Benchmark for HBr phase III (Cmc21)

Debye temperature
- lab: 92 K (solid, calorimetric, for 0 to 14.5 K)
- calculated, r²SCAN+rVV10: 157 K

Volume
- lab: 23.36 Å³/atom (diffraction)
- calculated, DFT (r2SCAN): 23.8 Å³/atom
- calculated, HSE06+D3: 25.04 Å³/atom
- calculated, DFT (LDA): 17.93 Å³/atom
- calculated, optB86b-vdW: 21.79 Å³/atom
- calculated, rVV10: 21.42 Å³/atom
- calculated, r²SCAN+D3(BJ): 22.18 Å³/atom
- calculated, rev-vdW-DF2: 21.91 Å³/atom
- calculated, vdW-DF-cx: 21.61 Å³/atom
- calculated, PET-OMAD-S+D3(BJ) (machine-learned potential): 19.53 Å³/atom
- calculated, r²SCAN+rVV10: 21.49 Å³/atom
- calculated, PET-MAD-S 1.6+D3(BJ) (machine-learned potential): 22.44 Å³/atom